First-principles data

Within DFT (PBEsol), Cs [Im-3m] (+3% biaxial strain in the (111) plane) is found to have a lattice parameter along the a axis of 6.077 angstrom, a density of 1.971 g cm⁻³, an average nearest-neighbour interatomic distance of 5.068 angstrom, a minimum first-shell distance around Cs of 5.068 angstrom, a longest Cs–neighbour distance in the first coordination sphere of 5.326 angstrom and an out-of-plane strain ε_⊥ for the (111) orientation of -2.560 %. When unstrained Cs (bcc, Im-3m) is measured, a = 6.13 Å (263 K) and the density is 1.873 g/cm³ (293 K).
O2Si [P6222] (external pressure of 6 GPa) was studied in DFT (PBE), where its lattice parameter along the a axis equals 5.041 angstrom, its c-axis length equals 5.566 angstrom, its density equals 2.443 g cm⁻³, its average nearest-neighbour interatomic distance equals 1.617 angstrom, its minimum first-shell distance around Si equals 1.617 angstrom and its longest Si–neighbour distance in the first coordination sphere equals 1.617 angstrom. When O2Si (β-quartz, P6222) at ambient pressure is measured, a = 5.01, c = 5.446 Å and the density is 2.53 g/cm³ (high-temperature form).
Be4GaRe [F-43m] (uniaxial strain ε = +2% along [111]) was studied in DFT (PBEsol), where its lattice parameter along the a axis equals 6.179 angstrom, its density equals 8.226 g cm⁻³, its average nearest-neighbour interatomic distance equals 2.259 angstrom, its minimum first-shell distance around Re equals 2.531 angstrom, its longest Re–neighbour distance in the first coordination sphere equals 2.680 angstrom and its average Poisson strain equals -0.799 %.
Cu2H2OS [Pm] (uniaxial strain ε = -2.4% along [010]) was studied in DFT (PBE), where its lattice parameter along the a axis equals 4.298 angstrom, its lattice constant b equals 3.670 angstrom, its density equals 4.141 g cm⁻³, its average nearest-neighbour interatomic distance equals 1.482 angstrom, its minimum first-shell distance around Cu equals 1.995 angstrom and its longest Cu–neighbour distance in the first coordination sphere equals 2.595 angstrom.
ordered NiGe0.25Si0.75 [Pm] (ε_biax = +1% in the (001) plane) was studied in DFT (PBE), where its lattice parameter along the a axis equals 5.309 angstrom, its lattice constant b equals 3.399 angstrom, its c-axis length equals 5.649 angstrom, its density equals 6.381 g cm⁻³, its average nearest-neighbour interatomic distance equals 2.312 angstrom and its minimum first-shell distance around Ni equals 2.288 angstrom.
Al2NiO4 spinel was studied in DFT (PBEsol), where its lattice parameter along the a axis equals 8.071 angstrom, its density equals 4.464 g cm⁻³, its average nearest-neighbour interatomic distance equals 1.917 angstrom, its minimum first-shell distance around O equals 1.913 angstrom and its longest O–neighbour distance in the first coordination sphere equals 1.939 angstrom. In the lab, Al2NiO4 (Fd-3m) shows a = 8.061 Å (H1_1 (spinel type), diffraction) and a density of 4.45 g/cm³ (cubic, theoretical density).
wurtzite GaSb (ε_biax = +1% in the (0001) plane) was studied in DFT (PBEsol), where its lattice parameter along the a axis equals 4.351 angstrom, its c-axis length equals 7.071 angstrom, its density equals 5.487 g cm⁻³, its average nearest-neighbour interatomic distance equals 2.659 angstrom, its minimum first-shell distance around Ga equals 2.659 angstrom and its longest Ga–neighbour distance in the first coordination sphere equals 2.660 angstrom. In experiments on unstrained GaSb (F-43m), the density is 5.6137 g/cm³ (single crystal, 298 K).
VCo2Ge [Fm-3m] (at 8 GPa) was studied in DFT (PBEsol), where its lattice parameter along the a axis equals 5.628 angstrom, its density equals 8.998 g cm⁻³, its average nearest-neighbour interatomic distance equals 2.437 angstrom, its minimum first-shell distance around Ge equals 2.437 angstrom, its longest Ge–neighbour distance in the first coordination sphere equals 2.437 angstrom and its volume change equals -3.282 %.
ordered Ga0.5Al0.5P [Cm] (uniaxial strain ε = -1.2% along [010]) was studied in r2SCAN meta-GGA, where its lattice parameter along the a axis equals 14.36 angstrom, its lattice constant b equals 3.807 angstrom, its c-axis length equals 9.228 angstrom, its density equals 3.255 g cm⁻³, its average nearest-neighbour interatomic distance equals 2.353 angstrom and its minimum first-shell distance around Al equals 2.352 angstrom.
Within DFT (PBEsol), InGa2BN4 [Cm] (at 10 GPa) is found to have a lattice parameter along the a axis of 11.30 angstrom, a lattice constant b of 3.039 angstrom, a c-axis length of 5.330 angstrom, a density of 6.475 g cm⁻³, an average nearest-neighbour interatomic distance of 1.751 angstrom and a minimum first-shell distance around B of 1.553 angstrom.
Within DFT (PBEsol), ordered Hf0.25Ti0.75O2 [C2/m] (uniaxial strain ε = +3% along [010]) is found to have a lattice parameter along the a axis of 9.176 angstrom, a lattice constant b of 6.209 angstrom, a c-axis length of 4.606 angstrom, a density of 5.696 g cm⁻³, an average nearest-neighbour interatomic distance of 1.970 angstrom and a minimum first-shell distance around Hf of 2.051 angstrom.
Co12NbTa2W [I4/mmm] was studied in DFT (PBEsol), where its lattice parameter along the a axis equals 7.170 angstrom, its c-axis length equals 7.166 angstrom, its density equals 12.13 g cm⁻³, its average nearest-neighbour interatomic distance equals 2.517 angstrom, its minimum first-shell distance around Ta equals 2.535 angstrom and its longest Ta–neighbour distance in the first coordination sphere equals 2.555 angstrom.
Within DFT (PBEsol), monoclinic Cu6Sn5 (ε_biax = +1% in the (001) plane) is found to have a lattice parameter along the a axis of 11.00 angstrom, a lattice constant b of 7.333 angstrom, a c-axis length of 9.708 angstrom, a density of 8.368 g cm⁻³, an average nearest-neighbour interatomic distance of 2.591 angstrom and a minimum first-shell distance around Sn of 2.632 angstrom. In the lab, Cu6Sn5 (C2/c) shows a = 11.022, b = 7.282, c = 9.827 Å (on the paper's own axes). In the lab, unstrained Cu6Sn5 (phase not stated) shows a density of 8.3 g/cm³ (296 K).
Within DFT (PBEsol), WZ AsGa (ε_biax = +1.5% in the (0001) plane) is found to have a lattice parameter along the a axis of 4.070 angstrom, a c-axis length of 6.570 angstrom, a density of 5.096 g cm⁻³, an average nearest-neighbour interatomic distance of 2.476 angstrom, a minimum first-shell distance around Ga of 2.476 angstrom and a longest Ga–neighbour distance in the first coordination sphere of 2.485 angstrom. When unstrained AsGa (P63mc) is measured, a = 3.989, c = 6.564 Å (powder). When unstrained AsGa (zincblende, F-43m) is measured, the density is 5.316 g/cm³ (300 K).
IrZr2 [I4/mcm] (ε_biax = -0.5% in the (001) plane) was studied in r2SCAN meta-GGA, where its lattice parameter along the a axis equals 6.471 angstrom, its c-axis length equals 5.808 angstrom, its density equals 10.23 g cm⁻³, its average nearest-neighbour interatomic distance equals 2.798 angstrom, its minimum first-shell distance around Zr equals 2.798 angstrom and its longest Zr–neighbour distance in the first coordination sphere equals 3.673 angstrom. In experiments on unstrained IrZr2 (C16, I4/mcm), a = 6.51, c = 5.62 Å.
Within r2SCAN meta-GGA, KO6ScTi2 [Pmm2] is found to have a lattice parameter along the a axis of 3.445 angstrom, a lattice constant b of 7.504 angstrom, a c-axis length of 4.826 angstrom, a density of 3.671 g cm⁻³ and an average nearest-neighbour interatomic distance of 1.953 angstrom.
Mg2O7Zn5 [Cm] (ε_biax = -2.4% in the (001) plane) was studied in DFT (PBEsol), where its lattice parameter along the a axis equals 13.63 angstrom, its lattice constant b equals 3.161 angstrom, its c-axis length equals 8.000 angstrom, its density equals 5.008 g cm⁻³, its average nearest-neighbour interatomic distance equals 1.954 angstrom and its minimum first-shell distance around O equals 1.943 angstrom.
Within DFT (PBE), BrCuMgP [P4/mmm] is found to have a lattice parameter along the a axis of 3.816 angstrom, a c-axis length of 5.189 angstrom, a density of 4.367 g cm⁻³ and an average nearest-neighbour interatomic distance of 2.594 angstrom.
GeN4Si2 [P21/m] (ε_biax = +2% in the (001) plane) was studied in DFT (PBE), where its lattice parameter along the a axis equals 7.949 angstrom, its lattice constant b equals 3.045 angstrom, its c-axis length equals 7.776 angstrom, its density equals 3.785 g cm⁻³, its average nearest-neighbour interatomic distance equals 1.766 angstrom and its minimum first-shell distance around Ge equals 1.843 angstrom.
CoGe3Pd2Ti3 [Amm2] (uniaxial strain ε = +1% along [100]) was studied in DFT (PBE), where its lattice parameter along the a axis equals 3.769 angstrom, its lattice constant b equals 11.43 angstrom, its c-axis length equals 6.358 angstrom, its density equals 7.680 g cm⁻³, its average nearest-neighbour interatomic distance equals 2.494 angstrom and its minimum first-shell distance around Pd equals 2.496 angstrom.
27R-CSi was studied in DFT (PBEsol), where its lattice parameter along the a axis equals 3.080 angstrom, its c-axis length equals 68.04 angstrom, its density equals 3.216 g cm⁻³ and its average nearest-neighbour interatomic distance equals 1.886 angstrom. When it is measured, a = 3.08, c = 68 Å (27R) and the density is 3.21 g/cm³ (27R).
Within PBE+U, CoCuO7V2 [C2] is found to have a lattice parameter along the a axis of 7.759 angstrom, a lattice constant b of 8.187 angstrom, a c-axis length of 10.27 angstrom and a conventional unit cell angle β of 109.8 degrees.
Within DFT (PBEsol), Ga2B3P5 [Imm2] (-2.4% uniaxial strain along [001]) is found to have a lattice parameter along the a axis of 3.436 angstrom, a lattice constant b of 17.28 angstrom, a c-axis length of 4.856 angstrom, a density of 3.764 g cm⁻³, an average nearest-neighbour interatomic distance of 2.043 angstrom and a minimum first-shell distance around P of 1.981 angstrom.
Within DFT (PBE), PdPtGeSi [Pm] (at 5 GPa) is found to have a lattice parameter along the a axis of 5.661 angstrom, a lattice constant b of 3.579 angstrom, a c-axis length of 6.121 angstrom, a density of 10.77 g cm⁻³, an average nearest-neighbour interatomic distance of 2.454 angstrom and a minimum first-shell distance around Pt of 2.420 angstrom.